Simulation summary

HSE06@PBE predicts that the trigonal MgHgZnTe3(11-20) surface (P3m1, #156) (d_slab = 9.0 Å) has a conduction band minimum below the vacuum level of 3.6 eV.
TPSS predicts that the cubic Na2PtH6(110) surface (Fm-3m, #225) (d_slab = 7.7 Å) has a conduction band minimum below the vacuum level of 2.3 eV.
DFT-r2SCAN gives the tetragonal Lu2Si3N4O3(100) surface (P-42_1m, #113) (d_slab = 3.8 Å) a conduction band minimum below the vacuum level of 2.4 eV.
DFT-PBE gives a (001) film of RbBr (about 10 Å thick) a conduction band minimum below the vacuum level of 1.5 eV.
DFT-PBEsol predicts that the trigonal InGaAs2(11-20) surface (P3m1, #156) (d_slab = 8.3 Å) has a conduction band minimum below the vacuum level of 3.9 eV.
DFT-PBEsol gives the orthorhombic LaSO(110) surface (Cmce, #64) (d_slab = 13.4 Å) a conduction band minimum below the vacuum level of 1.8 eV.
DFT-PBEsol gives the zinc-blende InP(110) surface (d_slab = 10.4 Å) a conduction band minimum below the vacuum level of 4.2 eV. Measurements on it find an electron affinity of 4.4 eV ((110) face, derived from the photoelectric threshold).
DFT-HSE06 predicts that a sheet of BN (P-6m2) (3 layers) has a conduction band minimum below the vacuum level of 0.9 eV. In the lab, BN (cubic, F-43m) shows an electron affinity of -0.3 eV.
HSE06@PBE gives the monoclinic LiPbOI(010) surface (C2/m, #12) (d_slab = 4.1 Å) a conduction band minimum below the vacuum level of 1.9 eV.
HSEsol predicts that the (010) surface of CaV2O6 (C2/m) (7.3 Å film) has a conduction band minimum below the vacuum level of 4.0 eV.
PBEsol+U predicts that the trigonal Cu2InAlO4(11-20) surface (P-3m1, #164) (d_slab = 7.7 Å) has a conduction band minimum below the vacuum level of 4.2 eV.
PW91 gives the orthorhombic MgZnTe2(100) surface (Pmn2_1, #31) (d_slab = 8.9 Å) a conduction band minimum below the vacuum level of 3.2 eV.
HSEsol gives the alpha-cristobalite SiO2(001) surface (d_slab = 5.2 Å) a conduction band minimum below the vacuum level of 3.8 eV. When SiO2 (amorphous) is measured, the electron affinity is 0.9 eV (298 K).
PBE+D3(BJ) predicts that a two-dimensional structure of orthorhombic In2Te5 (Cmc2_1, #36) (1 monolayer) has a conduction band minimum below the vacuum level of 3.9 eV.
DFT-PBEsol gives the orthorhombic Li2HOI(001) surface (Pnma, #62) (d_slab = 6.5 Å) a conduction band minimum below the vacuum level of 2.0 eV.
DFT-HSE06 gives a two-dimensional structure of HfSn2S5Se a conduction band minimum below the vacuum level of 5.3 eV.
DFT-PBEsol predicts that the monoclinic HfSnO4(001) surface (P2_1/c, #14) (d_slab = 10.7 Å) has a conduction band minimum below the vacuum level of 4.4 eV.
r²SCAN+rVV10 gives a sheet of MoSeTe (Cm) (1 layer) a conduction band minimum below the vacuum level of 3.7 eV.
PBEsol+D3(BJ) gives the (100) surface of SnSiO4 (P-421m) (8.9 Å film) a conduction band minimum below the vacuum level of 5.5 eV.
HSE06@PBE predicts that a thin (11-20)-oriented layer of GaAlP2 (slab thickness ca. 8 Å, Miller indices {110} referred to the underlying cubic lattice) has a conduction band minimum below the vacuum level of 4.0 eV.
DFT-PBEsol predicts that the monoclinic Li4SiGeO6(010) surface (Cm, #8) (d_slab = 9.5 Å) has a conduction band minimum below the vacuum level of 1.9 eV.
PBE+D3(BJ) predicts that the rhombohedral BiP(11-20) surface (R3m, #160) (d_slab = 12.2 Å) has a conduction band minimum below the vacuum level of 4.1 eV.
DFT-PBE gives a two-dimensional structure of AsN a conduction band minimum below the vacuum level of 3.2 eV.
HSE03 predicts that the Bi_Sb^0 defect in a sheet of SnBiSbTe4 (periodic cell with 28 atoms) (remark: doubtful) has a conduction band minimum below the vacuum level of 4.2 eV.
HSE06@PBE gives the trigonal GaAlN2(11-20) surface (P3m1, #156) (d_slab = 7.9 Å) a conduction band minimum below the vacuum level of 3.2 eV.
WC gives the trigonal AlBN2(11-20) surface (P3m1, #156) (d_slab = 8.6 Å) a conduction band minimum below the vacuum level of 2.4 eV.
DFT (LDA) predicts that the (11-20) surface of Ge2SiC (R3m) (3.5 Å film) has a conduction band minimum below the vacuum level of 4.4 eV.
PBE+D3(BJ) gives the cuprite-type Ag2O(111) surface (d_slab = 5.4 Å) a conduction band minimum below the vacuum level of 4.6 eV.
PW91 predicts that the trigonal Ga2PSb(11-20) surface (P3m1, #156) (d_slab = 6.2 Å) has a conduction band minimum below the vacuum level of 4.7 eV.
DFT-HSE06 gives the trigonal In3NP2(11-20) surface (P3m1, #156) (d_slab = 7.9 Å) a conduction band minimum below the vacuum level of 4.3 eV.
HSE06@PBE gives the B3 AlAs(110) surface (d_slab = 10.0 Å) a conduction band minimum below the vacuum level of 4.4 eV. Experimentally, AlAs (zincblende, F-43m) has an electron affinity of 3.5 eV (298 K).
HSE06@PBE gives the rhombohedral PbSnSSe(11-20) surface (R3m, #160) (d_slab = 8.5 Å) a conduction band minimum below the vacuum level of 3.4 eV.